Simulation summary

| formula | symmetry | functional | magnetic moment [μ_B/atom] | expt. |
|---|---|---|---|---|
| Rb4CaMn3F12 | Im-3m | r2SCAN+U | 0.00 | - |
| triclinic europium(III) borate | - | r²SCAN | 1.20 | - |
| TaTi$_{3}$Hf | P-1 | r²SCAN | 0.00 | - |
| Heusler SnZrCo$_{2}$ | - | r²SCAN | 0.50 | saturation moment per atom 0.45 μB (polycrystal, SQUID magnetometry) |